First-principles data

| Compound | Space group | System | Method | Remark | Result | experiment |
|---|---|---|---|---|---|---|
| marcasite-type ruthenium dinitride | - | at 6 GPa | r2SCAN-L | - | volume 8.9 A^3/atom | - |
| K₂H₂I₃Br | No. 156 | - | DFT (PBEsol) | - | volume 42.5 A^3/atom | - |
| AlB₂N₂P | No. 119 | - | DFT (LDA) | - | formation enthalpy -0.82 eV per atom | - |
| InGa₄P₂As₃ | No. 160 | -2.4% biaxial strain in the (0001) plane | DFT (r2SCAN) | - | strain energy per atom 14.55 meV/atom; mean in-plane stress (negative in compression) -4.426 GPa | - |
| PoAlGaS₄ | No. 82 | - | rVV10+SOC | - | formation enthalpy -0.79 eV per atom | - |
| Li₂ClI | No. 122 | -3% biaxial strain in the (001) plane | DFT (PBEsol) | - | minimum optical phonon frequency ω_min at the Γ point (imaginary modes negative) 50.34 1/cm; average high-frequency dielectric constant 3.067; polarization-averaged long-wavelength refractive index 1.751; extraordinary minus ordinary refractive index 0.013 | - |
| Mg5OSe4 | Immm | - | MACE-MPA-0 (machine-learned potential) | - | formation enthalpy -1.36 eV per atom | - |
| YVS₄ | No. 2 | at 2 GPa | rVV10 | without LO-TO splitting | maximum zone-center phonon frequency (no LO-TO splitting) 519 1/cm | - |
| MgZnGa | No. 216 | - | PET-OMAD-S (machine-learned potential) | - | longitudinal sound velocity v_l (polycrystalline) 4.391 km s⁻¹; isotropic aggregate V_S 2.324 km s⁻¹; elastic Debye temperature θ_D 291.3 K | - |
| LuHBr2 | P63/mmc | - | BEEF-vdW | without LO-TO splitting | maximum zone-center phonon frequency (no LO-TO splitting) 1075 1/cm | - |
| HfNiAl₅ | No. 123 | - | MS2 | - | DOS near E_F (about ±0.2 eV) 0.339 states/eV per atom | - |
| AlB2-type ScB2 | P6/mmm | +1.6% biaxial strain in the (0001) plane | HSE12s | without LO-TO splitting | maximum zone-center phonon frequency (no LO-TO splitting) 795 1/cm | - |
| CaLiBi | No. 139 | - | PBEsol+D3(BJ) | - | calculated VBM–CBM gap 0.00 eV | - |
| Lu₃CuO₆ | No. 2 | +3% uniaxial strain along [100] | r2SCAN+D4 | - | strain energy per atom 5.726 meV/atom; σ (uniaxial, tension positive) 4.949 GPa | - |
| AgZn4 | C2/m | - | hybrid DFT (HSE06) | - | calculated VBM–CBM gap 0.00 eV | - |
| WMo₃N₄ | No. 25 | - | MACE-MPA-0 (machine-learned potential) | - | minimum optical phonon frequency ω_min at the Γ point (imaginary modes negative) 142.0 1/cm | - |
| CsLaTe2 | R3m | -2.4% uniaxial strain along [11-20] | DFT (PBEsol) | - | strain energy per atom 2.648 meV/atom; σ (uniaxial, tension positive) -0.785 GPa | - |
| Ag₂HgCl₂Br₂ | No. 5 | - | MACE-MPA-0 (machine-learned potential) | - | bulk modulus B_0 8 GPa | - |
| AgGaSnO₄ | No. 82 | - | DFT (PBEsol) | doubtful | ε(0) 10.2 | - |
| Sn₂Ge₃SiN₈ | No. 160 | - | DFT (PBEsol) | - | calculated VBM–CBM gap 1.51 eV | - |
| MoWS₆ | No. 12 | - | HISS | - | volume 18.8 A^3/atom | - |
| TiMoS₄ | No. 160 | on the lattice of ZrMoS4 | rVV10 | without LO-TO splitting | maximum zone-center phonon frequency (no LO-TO splitting) 394 1/cm | - |
| CaPbSSe | R3m | - | hybrid DFT (HSE06) | - | formation enthalpy -1.39 eV per atom | - |
| PtCu₄ | No. 87 | - | WC | - | calculated VBM–CBM gap 0.00 eV | - |
| ZrS₂ (zirconium(IV) sulfide) | No. 166 | -1.5% biaxial strain in the (0001) plane | rev-vdW-DF2 | - | strain energy per atom 5.311 meV/atom; mean in-plane stress (negative in compression) -2.398 GPa | - |
| SrMnGe | P4/nmm | +2% uniaxial strain along [001], other dimensions held | WC | - | DOS near E_F (about ±0.2 eV) 0.672 states/eV per atom; spin polarization near the Fermi level -29.39 %; largest single-site spin moment (m_max) 2.223 μB | unstrained SrMnGe (P4/nmm): ordered moment 3.29 μB (for Mn, at a low temperature, by neutron diffraction) |
| Ga₃AlN₄ | No. 38 | +3% uniaxial strain along [001] | DD-PBE0 | - | calculated E_g (direct) 3.483 eV | Ga3AlN4 (alloy, P63mc): band gap 3.95 eV (film, 106 nm, 300 K, spectroscopic ellipsometry) |
| W₃In | No. 223 | - | HSE12s | - | Hill-averaged Poisson ratio 0.300; longitudinal sound velocity v_l (polycrystalline) 5.052 km s⁻¹; isotropic aggregate V_S 2.699 km s⁻¹; elastic Debye temperature θ_D 352.8 K | - |
| PbZn₄S₂Se₃ | No. 160 | - | DFT (PBEsol) | - | volume 23.6 A^3/atom | - |
| Ti5Pd | Cmmm | +2% uniaxial strain along [100] | BEEF-vdW | - | volume 16.7 A^3/atom | - |
| Ta2Se | P4/nmm | -2.4% uniaxial strain along [110], other dimensions held | r2SCAN+D3(BJ) | - | DOS near E_F (about ±0.2 eV) 0.599 states/eV per atom; strain energy per atom 10.73 meV/atom; σ (uniaxial, tension positive) -7.749 GPa | - |
| Fe₂CoGe | No. 123 | -0.5% biaxial strain in the (100) plane | HISS | - | volume 12.9 A^3/atom | - |